We ran HSE06 on pyrochlore Pt2In2O7 and found that its cell volume per atom is 11.2 Å^3/atom.
We ran r2SCAN+rVV10 on LiSiF5 (#2) and found that its heat of formation is -3.38 eV per atom.
We ran vdW-DF-cx on the (0001) surface of Ta2Se (P-3m1) and found that its γ_surf is 0.23 J/m².
We ran r2SCAN on Ni2TaGa (Fm-3m) and found that its heat of formation is -0.37 eV per atom.
When Hf4NiGa (#124) is calculated with PBEsol, the calculated electronic band gap is 0.00 eV.
We ran r2SCAN on HfTi2P (#86) and found that its G-modulus is 83 GPa and its E is 209 GPa.
We ran r2SCAN on monoclinic lithium stannate (#15) and found that its electronic contribution to the dielectric constant from r2SCAN is 3.41.
We ran r2SCAN on samarium niobate (#15) and found that its cell volume per atom is 12.9 Å^3/atom.
When a (210)-oriented surface of V6MnSi (#200) is calculated with r2SCAN (remark: on (210), O next to V, H to Mn and V), the r2SCAN dissociative adsorption energy of H2O (adjacent fragments) is -2.60 eV.
When the (001) surface of Zr6C3O2 (C2/m) is calculated with r2SCAN, the H adsorption energy (r2SCAN) is -1.41 eV.
When ZnReB4C16N16 (#164) is calculated with r2SCAN+rVV10 (remark: the magnetic order is undecided), the largest site-resolved magnetic moment is 0.42 μ_B, the μ0M is 0.02 T and the lowest energy among non-FM spin configurations, referenced to FM is -3 meV per magnetic atom.
When cubic lithium bismuthide is calculated with r2SCAN+rVV10, the density ρ is 5.13 g/cm^3 and the E_coh is 2.47 eV per atom. Experiment gives it a density of 4.98 g/cm³ (cubic).
We ran r2SCAN+rVV10 on KPbBi (Imm2) and found that its density ρ is 7.07 g/cm^3, its E_hull (compound itself excluded from the hull) is 6 meV/atom, its E_coh is 2.54 eV per atom and its electronic density of states at the Fermi level N(EF) is 0.19 per eV per atom.
We ran r2SCAN on barium thiocyanate (#15) and found that its bulk elastic modulus is 19 GPa.
When Ce3Au2Sb3 (P63/mmc) is calculated with r2SCAN, the largest site-resolved magnetic moment is 1.07 μ_B, the μ0M is 0.05 T, the spin polarization ratio at the Fermi energy (absolute value) is 35 % and the lowest energy among non-FM spin configurations, referenced to FM is -26 meV per magnetic atom.
We ran r2SCAN+rVV10 on a (10-10)-oriented surface of LaGaBi2 (#191) and found that its work function Φ is 3.73 eV.
We ran r2SCAN on InSiS3 (#148) and found that its calculated electronic band gap is 1.79 eV.
When Rh6CuIn3Ga2 (Cmmm) is calculated with r2SCAN, the G-modulus is 72 GPa and the E is 191 GPa.
When K2ZnTe2 (Ibam) is calculated with r2SCAN+rVV10, the density ρ is 3.81 g/cm^3, the E_hull (compound itself excluded from the hull) is -51 meV/atom and the E_coh is 2.74 eV per atom.
We ran r2SCAN+rVV10 on strontium zirconate (#160) and found that its heat of formation is -3.60 eV per atom. Experiment gives SrZrO3 (orthorhombic perovskite, Pnma) a formation enthalpy of -1768 kJ/mol (powder, 298.15 K, emf third-law analysis combined with binary oxide data).
When Y4Si3 (#220) is calculated with revTPSS, the cell volume per atom is 23.8 Å^3/atom.
We ran r2SCAN on interstitial He in TaPd2Cu (Pmmn) and found that its Δμ_tot of the cell upon incorporation of a single He atom is 0.00 μ_B.
We ran r2SCAN+rVV10 on the (130) surface of La8Sn5Bi (I-4) and found that its γ_surf is 1.05 J/m².
We ran r2SCAN on a (011)-oriented surface of VFeAs2 (#11) and found that its γ_surf is 1.14 J/m².